| compound | space group | case | measured | functional | remark | elastic Debye temperature [K] |
|---|---|---|---|---|---|---|
| MoC | P6₃/mmc | - | MoC (phase not stated): Debye temperature = 620 K | DFT-r2SCAN | - | 769.2 |
| Ga₆N₂P₃As | P3m1 | - | - | DFT-PBEsol | - | 405.6 |
| AuPt₅ | C2/m | pressure: 16 GPa | - | DFT-r2SCAN | - | 244.1 |
| CrAl | Pm3̄m | - | - | DFT-r2SCAN | not the ground state | 636.6 |
| Sr₃Bi₂ | R3̄c | - | - | PET-MAD-S 1.6 (machine-learned potential) | - | 153.7 |
| Cs₂H₂Te | C2/c | - | - | DFT-r2SCAN | - | 86.07 |
| NaSe | Cmce | - | - | DFT-r2SCAN | doubtful: it relaxed to a cell whose proportions differ from the given one's by over 8% | 185.6 |
| LiTaTe₂ | P6₃/mmc | - | - | WC | - | 253.2 |
| Mo2RhNi | Pmmn | - | - | DFT-PBEsol | - | 479.6 |
| WNi₂Ga | P4/mmm | - | - | DFT-PBEsol | - | 385.0 |
| Cu3VSSe3 | R3m | - | - | DFT-PBEsol | - | 265.7 |
| C11b NbSi₂ | I4/mmm | - | NbSi2 (P6222): Debye temperature = 579 K (calorimetric, low-temperature specific heat) | PET-OMat-S (machine-learned potential) | - | 573.2 |